Simulation summary

AgSn2Bi (Cmcm, No. 63) by PET-OMat-S (machine-learned potential) -> frequency of the lowest Γ-point optical mode (negative values denote imaginary frequencies) 19.11 cm^-1
In6TeS2Se3 (Cm, No. 8), neutral missing S atom (v_S) (site 2 of 2), 36-atom host supercell, chemical potentials taken from the elemental phases by r2SCAN+D3(BJ) -> ΔEf 2.91 eV
Pd5Ge(110) surface (C2/m, No. 12), 4.4 Å thick film by r2SCAN -> computed energy band gap 0.00 eV
Li3LuBr6 (C2, No. 5), neutral missing Br atom (v_Br) (site 2 of 3), 30-atom host supercell, chemical potentials taken from the elemental phases by r2SCAN+D4 -> ΔEf 4.56 eV
BaZn2Al (R3m, No. 160), neutral missing Zn atom (v_Zn) (site 1 of 2), 32-atom host supercell by r2SCAN -> average outward displacement of the defect's nearest neighbors -0.023 Å, displacement d_max of the most displaced host atom 0.190 Å
Hf5C4N(001) surface (I4/m, No. 87), 9.2 Å thick film by HSE03 -> computed energy band gap 0.00 eV
CaSn2Te3 (P-3m1), (10-10) surface, 15.4 Å film by WC (remark: doubtful: it includes the strain energy of another functional's geometry) -> E_surf 0.48 J/m2
Pb2SnSe3(100) surface (Cmmm, No. 65), 9.1 Å thick film by HISS -> computed direct band gap 0.915 eV; vs measured: Pb2SnSe3 (alloy, Fm-3m): band gap 0.1 eV (film, doped, 2 K, infrared Landau-level magneto-spectroscopy)
Sr4Zn (I4/mmm), Cu substituting for Zn, 1 in 5 by r2SCAN -> electronic DOS in a window of about ±0.4 eV centered on the Fermi energy 1.037 states/eV per atom
LaTlSSe (R3m), (11-20) surface, 10.7 Å film by HSE06 -> ionization potential (IP) 4.56 eV
Hg2NiTeO6 (R-3, No. 148), Cd dopant on a Hg site (Cd_Hg), 1 of 8 replaced by HSE06 (remark: not the ground state) -> computed width of the largest electronic gap close to EF 1.892 eV, computed energy gap between occupied and unoccupied states 1.892 eV, cell spin magnetic moment 8 Bohr magnetons, maximum local spin moment 1.755 Bohr magnetons
Ba2ZrTiN4 (P4mm, No. 99) by r2SCAN -> lattice parameter a 4.067 Å, lattice parameter c 8.282 Å
PbSnSSe (R-3m, No. 166) by vdW-DF-C09 -> computed energy gap between occupied and unoccupied states 0.000 eV
Sr2UNiO6 (Fm-3m, No. 225) by PBEsol -> density ρ 7.082 g/cm3, mean nearest-neighbor separation 2.173 Å, lattice parameter a 8.106 Å, mean interatomic distance between strontium and its 12 nearest neighbouring atoms 2.866 Å
Zr6N6Te2S (P-31m, No. 162) by r2SCAN (remark: doubtful: the cell and its end members may not have kept one structure) -> ΔH_mix relative to Zr2N2Te (P-3m1) and Zr2N2S (P-3m1) 38.72 meV/atom
Hg2Mg3STe2Se2 (Pm, No. 6) by PBEsol -> formation energy -0.67 eV/atom
MgInBi(110) surface (F-43m, No. 216), 7.4 Å thick film by PBEsol -> E_surf 0.52 J/m2
PdAg4Zn5(101) surface (P4/mmm, No. 123), 6.0 Å thick film by HSE06 (remark: doubtful: it includes the strain energy of another functional's geometry) -> E_surf 1.08 J/m2
NbW2Mo4(100) surface (Fmmm, No. 69), 6.3 Å thick film by r2SCAN -> electronic DOS in a window of about ±0.2 eV centered on the Fermi energy 0.936 states/eV per atom
Sc3HfC2Sb2 (P3m1, No. 156), Lu dopant on a Sc site (Lu_Sc) (site 2 of 3), 1 of 12 replaced by LDA -> electronic DOS in a window of about ±0.4 eV centered on the Fermi energy 0.448 states/eV per atom
NaLaHf2O6 (Imm2, No. 44), Zr dopant on a Hf site (Zr_Hf), 1 of 8 replaced by HSE06 (remark: doubtful: it includes the strain energy of another functional's geometry) -> energy of substitution 0.43 eV
Ta4Mo, (001) film, about 8 Å thick ({100} on the underlying cubic axes), with Zr for the outermost Ta by LDA (VWN) (remark: doubtful: a missing or small moment may come from starting with too little spin, or none) -> maximum local spin moment 0.000 Bohr magnetons
Cd2HgS3 (Cc, No. 9) by BEEF-vdW -> computed width of the largest electronic gap close to EF 0.651 eV, computed energy gap between occupied and unoccupied states 0.651 eV
GeSi13C2 (Cm, No. 8), In dopant on a Si site (In_Si) (site 1 of 10), 1 of 26 replaced by r2SCAN -> lattice parameter a 12.98 Å, unit-cell parameter b 7.267 Å, lattice parameter c 6.427 Å, average distance from the impurity site to its closest neighbour 2.229 Å, volumetric strain based on volume per atom 1.716 %